1. ScNiSn [Pnma]: PBEsol formation energy -0.68 eV per atom
2. KNa(BH4)2 [#166]: r2SCAN+rVV10 formation energy -0.41 eV per atom
3. PbTeO3 [#11]: PBE formation energy -1.08 eV per atom
4. PtZnSi [Pnma]: r2SCAN formation energy -0.30 eV per atom
5. YPtGa [#62]: r2SCAN formation energy -1.20 eV per atom
6. PaTcBN [#129]: r2SCAN formation energy -0.94 eV per atom
7. Zr3TiN4 [Pm-3m]: PBEsol formation energy -1.87 eV per atom
8. KSr3TaO6 [#167]: r2SCAN formation energy -2.97 eV per atom
9. Ga2S3 [#166]: r2SCAN+D4 formation energy -0.67 eV per atom [lab value: Ga2S3 (Cc): formation enthalpy -516 kJ/mol (298 K, thermochemical tables)]
10. Bi2CrS4Cl [#12]: r2SCAN+rVV10 formation energy -0.78 eV per atom
11. CaYbIn4 [P-6m2]: r2SCAN formation energy -0.58 eV per atom
12. LiReO4 [#13]: r2SCAN+rVV10 formation energy -1.98 eV per atom [lab value: LiReO4 (phase not stated): formation enthalpy -253.4 kcal/mol (298 K)]